First-principles data

In the lab, unstrained BaK2MnO8V2 (P-3m1) shows a volume of 15.02 Å³/atom (293 K, diffraction). At the MACE-MPA-0 (machine-learned potential) level, BaK2MnO8V2 in P-3m1 (-1% isotropic strain within the (11-20) plane) shows a volume per atom of 15 Å³/atom. At the DFT-PBEsol level, Ba2Zn2As2O in I4/mmm shows a volume per atom of 23 Å³/atom. According to TASK, InIr2Ti2 in P4/mbm has a N(E) within ~0.2 eV of EF of 0.610 states/eV per atom. According to r²SCAN+rVV10, Ga2Mn7O6 in C2/m (remark: doubtful: it includes the strain energy of another functional's geometry) has a formation enthalpy of -1.5 eV per atom. According to AM05, Ca2Rh in Fm-3m (remark: doubtful: it includes the strain energy of another functional's geometry) has a formation enthalpy of -0.1 eV per atom. According to DFT (LDA), Ti5WCo4 in P4/mmm (at 10 GPa) has a N(E) within ~0.2 eV of EF of 1.012 states/eV per atom. According to OFR2, CoLaPtSi2 in P4/nmm (FM ordering) has a total magnetic moment per atom of 0.1 Bohr magnetons per atom. According to DFT-PBEsol, Ag7In in Fmmm has a bulk elastic modulus of 113 GPa. At the HSEsol level, SeSn2Te in Pmn21 shows a theoretical bandgap of 0.7 eV. According to PET-OMat-S (machine-learned potential), Pb3Ag2Zn2P4 in P-3m1 has a wavenumber of the lowest-lying optical phonon at the Brillouin zone centre (negative if imaginary) of 17.96 cm⁻¹. At the SCAN level, BeHg3TeS3 in Amm2 shows a median of the optical transition energies of 3.780 eV. According to DFT-r2SCAN, Ga5InSr2Zn2 in C2 has a formation enthalpy of -0.4 eV per atom. According to DFT-HSE06, S3Se3Sn2Ti in R3 has a theoretical minimum vertical band gap of 1.249 eV. According to rVV10, Cl4H2Sn2 in P21/c has a volume per atom of 24 Å³/atom. At the DFT-r2SCAN level, CGe3Si2 in Cm (6 GPa) shows a N(E) within ~0.2 eV of EF of 0.066 states/eV per atom. According to PET-MAD-S 1.6 (machine-learned potential), Hg6S2Se3Te in Pm has a formation enthalpy of -0.2 eV per atom.